When Ba<sub>2</sub>Pa<sub>6</sub>OsIr (Fm-3m) is calculated with r2SCAN, the magnetic moment is 0.0 μB/atom.
When TbW<sub>2</sub>Si<sub>2</sub>C (P4/mmm) is calculated with r2SCAN (remark: 4f moments left out), the magnetic moment is 0.0 μB/atom.
When BaSrScAlPo<sub>5</sub> (Pnma) is calculated with r2SCAN+rVV10, the magnetic moment is 0.0 μB/atom.
When Pb<sub>6</sub>SiI<sub>14</sub> (R-3) is calculated with rev-vdW-DF2, the magnetic moment is 0.0 μB/atom.
When Sr2SeCl2 (P-3m1) is calculated with r2SCAN+rVV10, the magnetic moment is 0.0 μB/atom.
When ordered Cs<sub>0.25</sub>Rb<sub>0.75</sub>F (Pm-3m) is calculated with r2SCAN, the magnetic moment is 0.0 μB/atom.
We ran r2SCAN on TmPtIn (P-62m) (remark: 4f moments left out) and found that its magnetic moment is 0.0 μB/atom.
We ran r2SCAN on Sr<sub>3</sub>PO<sub>4</sub>N (Cc) and found that its magnetic moment is 0.0 μB/atom.
When Cs<sub>2</sub>CaTe<sub>2</sub> (P-3m1) is calculated with r2SCAN+rVV10, the magnetic moment is 0.0 μB/atom.
When trizirconium tetranitride (P6<sub>3</sub>/m) is calculated with r2SCAN, the magnetic moment is 0.0 μB/atom.
We ran r2SCAN on Zr<sub>4</sub>FeAl<sub>3</sub> (P1) and found that its magnetic moment is 0.0 μB/atom.
We ran r2SCAN on caesium hexafluorozirconate (P-3m1) and found that its magnetic moment is 0.0 μB/atom.
When orthorhombic TmAlO<sub>3</sub> is calculated with r2SCAN (remark: 4f moments left out), the magnetic moment is 0.0 μB/atom.
When Y<sub>7</sub>Sn<sub>3</sub>C<sub>2</sub> (I4/mmm) is calculated with r2SCAN, the magnetic moment is 0.0 μB/atom.
We ran r2SCAN on cesium hexafluoroaurate(V) (P3m1) and found that its magnetic moment is 0.0 μB/atom.
When CaY<sub>2</sub>Te<sub>4</sub> (Fd-3m) is calculated with r2SCAN, the magnetic moment is 0.0 μB/atom.
We ran r2SCAN+rVV10 on Rh<sub>3</sub>TlB<sub>2</sub> (R-3m) and found that its magnetic moment is 0.0 μB/atom.
We ran PBE on hexagonal manganese monoarsenide and found that its magnetic moment is 1.4 μB/atom. Experimentally, it has a saturation moment per atom of 1.7 μB (hexagonal NiAs-type, single crystal, 0 K, magnetization).
When Rb2Ta3SnSb4 (R-3m) is calculated with r2SCAN+rVV10, the magnetic moment is 0.0 μB/atom.
We ran r2SCAN on Cs<sub>5</sub>GdO<sub>4</sub> (Cmc2<sub>1</sub>) (remark: the magnetic order is undecided) and found that its magnetic moment is 0.7 μB/atom.
When Ti<sub>2</sub>CuHg (P4mm) is calculated with r2SCAN, the magnetic moment is 0.0 μB/atom.
When ZnInIO<sub>6</sub> (P-31c) is calculated with r2SCAN+rVV10, the magnetic moment is 0.0 μB/atom.
We ran PBE on YRuB<sub>2</sub> (Pnma) and found that its magnetic moment is 0.0 μB/atom.
We ran r2SCAN+rVV10 on YPS4 (P-1) and found that its magnetic moment is 0.0 μB/atom.